Simulation summary

Within r2SCAN+rVV10, orthorhombic RuSnSi2As5 (Pca21, #29) is found to have a ρ_calc of 5.84 g/cm³, an E_compound − E_competing phases of 95 meV per atom, a cohesive energy of the solid of 4.04 eV/atom and a DOS at the Fermi level of 0.26 per eV per atom.
Within r2SCAN, tetragonal TaMo4C (P4/mmm, #123) is found to have a magnetic moment per atom of 0.00 Bohr magnetons per atom.
Within r2SCAN, SrCrSnAs2 (I4mm) is found to have a formation energy of -0.54 eV/atom.
Within r2SCAN, tetragonal ZnBeBPN4 (I-4, #82) is found to have a computed electronic band gap of 4.20 eV.
Within r2SCAN+U, orthorhombic Cu3VO6 (Cmc21, #36) is found to have a formation energy of -1.23 eV/atom.
Within PET-MAD, harmonic, on a structure that the potential relaxed and DFT didn't, monoclinic GaSi3N5 (Pm, #6) is found to have a frequency of the softest zone-centre optic mode with a machine-learning interatomic potential (negative when imaginary) of 48 cm-1, a highest Γ-point phonon frequency without LO-TO splitting (machine-learning potential) of 1075 cm-1, a lowest phonon frequency at cell-doubling wavevectors from a machine-learning potential (negative if imaginary) of 23 cm-1, a largest imaginary phonon frequency from a machine-learning potential (given as negative, 0 if none) of 0 cm-1, a highest phonon wavenumber calculated with a machine-learning force field of 1103 cm-1 and a MLIP-predicted mean phonon wavenumber of 564 cm-1.
Within r2SCAN, trigonal Au2RuMoO6 (P3, #143) (remark: the magnetic order is undecided) is found to have a maximum local magnetic moment of 1.33 μ_B, a μ_0M_s of 0.05 T, a magnitude of the spin polarization at the Fermi level of 11 % and an energy by which FM order is favored over the best competing order of -79 meV per magnetic atom.
Measurements on BiFeO3 (R3c) find a highest magnon energy of 72.5 meV (at 5 K, by inelastic neutron scattering, on co-aligned single crystals). Within HSE06 fit to orders, rhombohedral BiFeO3 (transition: Néel) is found to have a mean-field T_N from exchange constants fitted to magnetic orderings in HSE06 of 717 K, a θCW (HSE06, fit to magnetic configurations) of -805 K, a magnon bandwidth from HSE06 energy mapping of 75 meV and a spin-wave velocity (HSE06, total-energy mapping) of 26.2 km/s.
TaReB4 (P-6m2) was studied in r2SCAN, where its bulk modulus B equals 304 GPa.
Within r2SCAN, a (10-17)-oriented rhombohedral ScZrTa3Os5 surface (R3m, #160) is found to have a surface energy γ of 2.46 J m-2.
Within r2SCAN, Cu13CrGe3S16 colusite is found to have a ρ_calc of 4.61 g/cm³, an E_compound − E_competing phases of 1 meV per atom, a cohesive energy of the solid of 3.87 eV/atom and a DOS at the Fermi level of 0.30 per eV per atom.
Within r2SCAN, rhombohedral Sc3HfH8 (R-3m, #166) is found to have a ρ_calc of 5.01 g/cm³, an E_compound − E_competing phases of 8 meV per atom, a cohesive energy of the solid of 3.80 eV/atom and a DOS at the Fermi level of 0.21 per eV per atom.
Within r2SCAN, monoclinic ZnCo4Fe6GeO16 (Cm, #8) is found to have an average volume per atom of 10.5 Å3/atom.
Cu3Te4Cl4 (Cmce) was studied in optB86b-vdW, where its average volume per atom equals 26.7 Å3/atom.
Within r2SCAN, hexagonal Al2O3 (P61, #169) is found to have a magnetic moment per atom of 0.00 Bohr magnetons per atom.
Within r2SCAN, a (10-14)-oriented rhombohedral CoNi6Ga surface (R-3m, #166) is found to have a surface energy γ of 1.98 J m-2.